Simulation summary

Within PW91, rhombohedral LiNbO₃ in R3c, rhombohedral is found to have a calculated band gap of 3.5 eV. Measurements on it find an optical gap of 3.94 eV (ferroelectric, congruent, UV-VIS absorption).